In the lab, CuAlSe2 (I-42d) shows a volume of 21.54 Å³/atom (diffraction). PBE+D3(BJ) gives chalcopyrite CuAlSe2 (I-42d) a cell volume per atom of 21.9 Å3/atom.
DFT (PBE) predicts that HfGeSi2O8 (No. 119) has a formation enthalpy of -2.43 eV atom⁻¹.
DFT (PBE) predicts that the (100) surface of ScInO3 (C2/m) (5.8 Å film) has a nearest-neighbor distance averaged over all atoms of 2.079 Å, a z_max − z_min of the slab's atomic positions of 4.353 Å and a shortest nearest-neighbor distance of 2.042 Å.
DFT (PBEsol) gives Pb4SnS2Te3 (No. 166) (remark: doubtful: the gap is so narrow that the bands may be inverted) a hole effective mass mh* harmonically averaged over directions of 0.077 m_e.
r2SCAN meta-GGA predicts that a sheet of Zn3PbSi2Cl18 (remark: doubtful: the cell and its end members may not have kept one structure) has a ΔE_mix vs. isostructural 2D ZnPbCl6 and 2D ZnSiCl6 of 1.218 meV atom⁻¹.
As measured, undoped GeO2 (hexagonal, quartz type, P3121) has a band gap of 6.6 eV. DFT (PBE) gives a neutral vacant germanium site in hexagonal germanium dioxide (27-atom host supercell) a computed largest eigenvalue gap in the neighborhood of the Fermi level of 1.410 eV and a computed highest occupied to lowest unoccupied eigenvalue gap of 0.272 eV.
DFT (PBE) gives Li2AlInW4O16 (No. 5) a density of 7.049 g/cm^3, a nearest-neighbor distance averaged over all atoms of 1.883 Å, a lattice constant a of 9.417 Å, a b-axis lattice constant of 11.57 Å, a unit-cell parameter c of 6.799 Å and an angle β between the conventional lattice vectors a and c of 133.2 degrees.
DFT (PBE) predicts that a (100) slab of Nb3B2 (niobium boride) (No. 127) (film 9.3 angstroms in thickness) has a nearest-neighbor distance averaged over all atoms of 2.166 Å, a z_max − z_min of the slab's atomic positions of 8.064 Å and a shortest nearest-neighbor distance of 1.762 Å.
Experimentally, the (110) surface of GaSb (F-43m) has an ionisation energy of 4.91 eV ((110) face). r2SCAN meta-GGA predicts that a (110) slab of gallium antimonide (GaSb) (film 10.8 angstroms in thickness) has an E_vac − E_VBM of 4.70 eV.
DFT (PBE) predicts that the (001) surface of Ni3Sn2 (Pnma) (16.4 Å film) has an electronic density of states near the Fermi level (within about 0.2 eV) of 0.686 states/eV per atom.
r2SCANh predicts that a neutral vacant nitrogen site (site 6 of 8) in ordered Ge2.5Si0.5N4 (No. 6) (28-atom host supercell) (remark: doubtful) has a computed largest eigenvalue gap in the neighborhood of the Fermi level of 1.345 eV, a net magnetic moment of the simulation cell (spin only) of 0.000 Bohr magnetons and a maximum atom-resolved spin moment of 0.000 Bohr magnetons.
As measured, Sn2S3 (Pnma) has an ionisation energy of 4.66 eV (single crystal, XPS valence band edge and secondary electron cutoff). HSE06@PBE predicts that the (010) surface of ottemannite Sn2S3 (Pnma) (3.8 Å film) has an E_vac − E_VBM of 6.41 eV.
DFT-LDA predicts that a neutral Br vacancy (site 3 of 3) in a sheet of Bi2In2As3Br3 (20-atom cell) has a computed largest eigenvalue gap in the neighborhood of the Fermi level of 0.242 eV and a computed highest occupied to lowest unoccupied eigenvalue gap of 0.000 eV.
PET-OMat-S (machine-learned potential) predicts that intermetallic PdAuSn8 (No. 21) (remark: without LO-TO splitting) has a top zone-centre optical mode of 148 cm⁻¹.
DFT-LDA predicts that Zr5C2N3 (No. 166) has an electronic density of states near the Fermi level (within about 0.4 eV) of 0.271 states/eV per atom.
r2SCAN meta-GGA gives arsenic substituting for phosphorus in Na4HgP2 (sodium mercury phosphide) (No. 166) (substitution level 1/8) a computed largest eigenvalue gap in the neighborhood of the Fermi level of 1.223 eV and a computed highest occupied to lowest unoccupied eigenvalue gap of 1.223 eV.